Simulation summary

Task: estimate the SCAN result for cubic MgOY3 [Pm-3m, cubic].
Answer: DOS within ~0.2 eV of EF 0.494 states/eV per atom

Task: estimate the r2SCAN result for tetragonal AsAu3Te4 [I-42m, tetragonal] (lattice parameters set to Cu3AsTe4 values).
Answer: DOS within ~0.2 eV of EF 0.257 states/eV per atom

When FePt (P4/mmm) is measured, the ordered moment is 2.8 μB (for Fe, by neutron diffraction, on a bulk sample).
Q: What does r2SCAN give for L10 FePt?
A: The DOS within ~0.2 eV of EF is 0.612 states/eV per atom, the avg. Fermi velocity vF is 5.417 10⁵ m/s, the spin polarisation near the Fermi level is -56.09 % and the highest spin moment of any atom is 3.295 μ_B.

Q: What does r2SCAN give for Ti3Ag2Ga [P4/mmm]?
A: The DOS within ~0.2 eV of EF is 1.029 states/eV per atom, the direction-averaged Drude plasma frequency is 4.690 eV, the ab-plane unscreened plasma frequency is 5.484 eV, the direction-averaged ρλ is 8.576 10⁻¹⁶ Ω m², the ρλ figure of merit for basal-plane transport is 6.214 10⁻¹⁶ Ω m² and the ρ × λ parallel to the c axis is 35.73 10⁻¹⁶ Ω m².

Task: estimate the mBEEF result for orthorhombic AgAl5 [Pmmm, orthorhombic] (remark: doubtful).
Answer: DOS within ~0.2 eV of EF 0.311 states/eV per atom

Task: estimate the HSE06 result for BiCuO4 [Cmmm].
Answer: DOS within ~0.2 eV of EF 0.215 states/eV per atom

Task: estimate the rev-vdW-DF2 result for monoclinic AlTi [P2_1/m, monoclinic].
Answer: DOS within ~0.2 eV of EF 1.010 states/eV per atom

Task: estimate the SOGGA result for orthorhombic Cu2NiW [Pmmm, orthorhombic].
Answer: DOS within ~0.2 eV of EF 0.676 states/eV per atom, shear modulus (VRH average) 67.67 GPa, Young's modulus E in the Hill approximation 184.6 GPa, polycrystalline Poisson's ratio ν (Hill average) 0.364, isotropic aggregate VP 5.007 km/s and polycrystalline transverse sound velocity 2.314 km/s

Q: What does LDA give for Mg2Sc6C [Fm-3m]?
A: The DOS within ~0.2 eV of EF is 1.410 states/eV per atom, the shear modulus (VRH average) is 26.44 GPa, the Young's modulus E in the Hill approximation is 70.11 GPa, the stiffness matrix element C11 is 77.88 GPa, the stiffness matrix element C12 is 61.59 GPa and the stiffness matrix element C44 is 54.95 GPa.

Q: What does rMS-RPBEl give for hexagonal AlSb [P6_3/mmc, hexagonal] (+2% (0001) biaxial strain)?
A: The DOS within ~0.2 eV of EF is 0.355 states/eV per atom, the avg. Fermi velocity vF is 8.505 10⁵ m/s and the direction-averaged in-plane stress σip (positive for tension) is 1.151 GPa.

Q: What does r2SCAN give for tetragonal NiV4Zn [P4/mmm, tetragonal]?
A: The DOS within ~0.2 eV of EF is 0.911 states/eV per atom.

Q: What does PBEsol give for CuAlSn2O6 [R3] (at 4 GPa)?
A: The DOS within ~0.2 eV of EF is 0.674 states/eV per atom.

Q: What does LDA give for ε-NTi2 [P4_2/mnm, tetragonal] ((110)-plane biaxial strain: -3%, cell clamped out of plane)?
A: The DOS within ~0.2 eV of EF is 0.452 states/eV per atom, the E_strained − E_unstrained is 43.83 meV atom⁻¹ and the direction-averaged in-plane stress σip (positive for tension) is -21.02 GPa.

Task: estimate the HSE06 result for NbAg2Cu [P4/mmm] (on the lattice of NbRu2Cu).
Answer: DOS within ~0.2 eV of EF 0.491 states/eV per atom, spin polarisation near the Fermi level -48.65 % and highest spin moment of any atom 1.737 μ_B

Q: What does r2SCAN give for tetragonal RhTi2 [I4/mmm, tetragonal] ((001)-plane biaxial strain: -3.6%, cell clamped out of plane) (remark: doubtful: the average over energy may be far from the value at the Fermi level itself, and can even change the other way)?
A: The DOS within ~0.2 eV of EF is 0.381 states/eV per atom.

Q: What does PBEsol give for tetragonal AgAuC2Ir2Lu4 [I4/mmm, tetragonal] (under +2.25% shear between [100] and [001])?
A: The DOS within ~0.2 eV of EF is 0.275 states/eV per atom, the E_strained − E_unstrained is 1.346 meV atom⁻¹ and the shear component of the stress tensor is 1.095 GPa.